## chalcopyrite-type zinc germanium phosphide
HSE06 results
computed largest energy gap near the Fermi level: 1.932 eV
computed energy of the lowest unoccupied state relative to the highest occupied state: 1.932 eV
experiment: band gap = 2.0 eV (single crystal, absorption edge and electroreflectance)

## Al4CO4 (Cmc21), Mo substituting for Al (site 1 of 3), 1 in 24
PBEsol results
computed largest energy gap near the Fermi level: 2.729 eV
computed energy of the lowest unoccupied state relative to the highest occupied state: 0.071 eV

## trigonal LiGeBiTe3 (P3m1, no. 156)
AM05 results
computed largest energy gap near the Fermi level: 0.889 eV
computed energy of the lowest unoccupied state relative to the highest occupied state: 0.889 eV

## tetragonal Ca2B2SiO7 (P-421m, no. 113)
DD-r2SCANH results
computed largest energy gap near the Fermi level: 9.626 eV
computed energy of the lowest unoccupied state relative to the highest occupied state: 9.626 eV